Simulation summary

When TiSi2 (Fddd) is measured, a = 4.8, b = 8.268, c = 8.552 Å (diffraction, on the paper's own axes). When unstrained TiSi2 (orthorhombic, Fddd) is measured, the density is 4150 kg/m³. C54 TiSi2 (Fddd) (+1% uniaxial strain along [001]) was studied in PBEsol, where its a-axis length equals 4.757 Å, its unit cell dimension b equals 8.188 Å, its lattice constant c equals 8.593 Å, its mass per unit volume equals 4.129 g/cc, its mean NN distance equals 2.542 Å and its d_min(Ti–first shell) equals 2.556 Å.
triclinic chromium platinum cobalt oxide CrPt₂CoO₄ (P-1) ((010)-plane biaxial strain: +2.4%, cell clamped out of plane) was studied in PET-OMat-S (machine-learned potential), where its strain energy E_s equals 19.97 meV per atom and its mean biaxial stress (tension positive) equals 11.24 GPa.